DFT results

Crystal; Symmetry; Method; Shear modulus [GPa]; Young modulus [GPa]; Poisson's ratio; Theoretical density [g/cm^3]; Incompressibility K [GPa]; Universal anisotropy; measured
filled skutterudite LaOs4P12; Im-3; r2SCAN; 121; 298; 0.23; 7.91; 186; 0.00; bulk modulus 190 GPa (powder, high-pressure synchrotron XRD)
MoGaAl; P1; r2SCAN; 82.6; 211; 0.27; 7.05; 153; 0.77; -
Hf2NTaZr; P4/mmm, no. 123; r2SCAN; 98.1; 247; 0.26; 12.1; 171; 0.22; -
Al2O3; R-3; r2SCAN; 141; 345; 0.23; 3.79; 207; 0.48; "Al2O3 (corundum, R-3c): Young's modulus 380 GPa (synthetic), bulk modulus 251 GPa; Al2O3 (phase not stated): shear modulus 163.4 GPa, density 3.99 g/cm³ (298 K); Al2O3 (α, R-3c): Poisson's ratio 0.22"
Zr2Ni3Rh3; Pmmm; r2SCAN; 101; 259; 0.29; 9.80; 202; 0.34; -
Ca2S4Sn; Pbam, no. 55; r2SCAN; 32.6; 82.9; 0.27; 3.39; 60.6; 0.27; Ca2S4Sn (orthorhombic, Pnma): density 2.9256 g/cm³ (calculated from X-ray cell)
ErSeI; Pmmn; r²SCAN+rVV10; 16.5; 39.6; 0.20; 6.05; 14.8; 3.1; -
MnO7P2Rb; P2_1/c, no. 14; r²SCAN+U; 36.4; 90.1; 0.24; 3.46; 56.4; 0.44; -
Al3Sb3Ti4Zr6; P-62m, no. 189; r2SCAN; 67.0; 169; 0.26; 6.19; 117; 0.34; -
CuTi4Zn3; P4/mmm, no. 123; r2SCAN; 64.2; 163; 0.27; 6.21; 120; 1.3; -
Mn4Se8Zn; F-43m, no. 216; r2SCAN; 23.4; 60.8; 0.30; 5.35; 50.7; 0.67; -
delta-NbNi3; -; r2SCAN; 84.0; 225; 0.34; 9.28; 231; 0.41; -
CrIr4; I4/m; r2SCAN; 206; 508; 0.23; 19.6; 314; 0.26; -
CoPt6V2; Fmmm, no. 69; r2SCAN; 98.2; 259; 0.32; 17.1; 234; 0.55; -
CoGa6La; P4/mmm, no. 123; r2SCAN; 43.4; 113; 0.30; 7.15; 92.4; 0.07; -
Ba2CoH6O6; P2_1/c, no. 14; r²SCAN+U; 21.0; 54.4; 0.30; 4.53; 43.8; 1.1; -